Within r²SCAN, intermetallic W2MoAl7Co [Cm] is found to have an average volume per atom of 14.4 A^3/atom.
Within OFR2, palladium indium tin antimonide (Pd4In3Sn2Sb) [P3m1] is found to have a formation energy of -0.43 eV/atom.
Within GGA-PBEsol, AsB4P3 [I-42m] (under uniaxial strain of -3% in the [001] direction, other dimensions fixed) is found to have an average nearest-neighbor distance of 1.949 Å, a smallest first-neighbour distance of arsenic of 2.033 Å and a largest As–ligand distance in the first coordination shell of 2.033 Å.
In the lab, YTaO4 (P2/c) shows an optical gap of 5.1 eV (at an unstated temperature, from absorption and luminescence, on a powder). Within HSE, YTaO4 [P2/c] (on the lattice of TiTaO4) is found to have a calculated band gap of 5.53 eV.